First-principles data

AgAlSnTe3S (P1, #1)
functional: DFT-LDA
volume: 29.3 Å³/atom

NbVN2 (Pmm2), 3 + 3 superlattice
functional: HSE06 hybrid DFT
volume: 9.5 Å³/atom

HfAg2 (P4/nmm, #129), external pressure of 5 GPa
functional: r2SCAN+SOC
volume: 18.1 Å³/atom

vacancy-ordered double perovskite Rb2HfCl6
functional: r2SCAN meta-GGA
volume: 29.2 Å³/atom

Na4SeS (P4/mmm, #123)
functional: GGA-PBEsol
volume: 24.2 Å³/atom

Mg2NiAu3 (R-3m, #166)
functional: optB88-vdW
volume: 18.1 Å³/atom

MnFe2Co3 (P4/mmm, #123), biaxial ε_∥ = +2.4%, (110) plane
functional: GGA-PBEsol
volume: 11.5 Å³/atom

HfSTe (P63mc, #186)
functional: r2SCAN+rVV10
volume: 26.8 Å³/atom

FeB2 (P63/mmc, #194)
functional: rVV10
volume: 7.7 Å³/atom
expt.: FeB2 (P6/mmm): volume = 8.12 Å³/atom (diffraction)

Sr4NiPtCu2P4 (Imm2, #44), biaxial ε_∥ = -2%, (001) plane
functional: GGA-PBEsol
volume: 19.7 Å³/atom

CsPbBr3 (R-3c), -3% biaxial strain in the (0001) plane
functional: HSE06 hybrid DFT
volume: 40.8 Å³/atom
expt.: unstrained CsPbBr3 (Pnma): volume = 39.66 Å³/atom (293 K, diffraction)

LaPtTe (P-6m2, #187)
functional: GGA-PBEsol
volume: 24.5 Å³/atom

Ta2O5 (Pmmn, #59), biaxial ε_∥ = -2%, (001) plane
functional: GGA-PBEsol
volume: 13.4 Å³/atom
expt.: unstrained Ta2O5 (Pmmm): volume = 12.73 Å³/atom (diffraction)

TiRuCN (Pmm2, #25)
functional: TM
volume: 9.8 Å³/atom

NiAgIn4 (P4/mmm, #123), external pressure of 6 GPa
functional: AM05
volume: 19.8 Å³/atom

Al3Zn2Sn (P4/mmm, #123)
functional: r2SCAN meta-GGA
volume: 17.5 Å³/atom

MgAg2SiSe4 (I-42m), -1.5% uniaxial strain along [001]
functional: r2SCAN meta-GGA
volume: 25.1 Å³/atom

RaMgBiH (P3m1)
functional: PET-MAD-S 1.6 (machine-learned potential)
volume: 29.4 Å³/atom

SrCu2Sn2 (C2/m), +1% uniaxial strain along [001]
functional: PET-MAD-S 1.6 (machine-learned potential)
volume: 22.5 Å³/atom

FePt2Zn (P4/mmm, #123)
functional: optB88-vdW
volume: 14.3 Å³/atom

Ti3FeRh2 (P4/mmm, #123)
functional: HSE03
volume: 14.0 Å³/atom

CdHg2ZnTe4 (Pmm2, #25)
functional: MACE-MPA-0 (machine-learned potential)
volume: 35.0 Å³/atom

Sr6ZrO8 (Fm-3m, #225), external pressure of 4 GPa
functional: SCAN+rVV10
volume: 16.6 Å³/atom

Ta3Mo (P4/mmm, #123)
functional: GGA-PBEsol
volume: 17.0 Å³/atom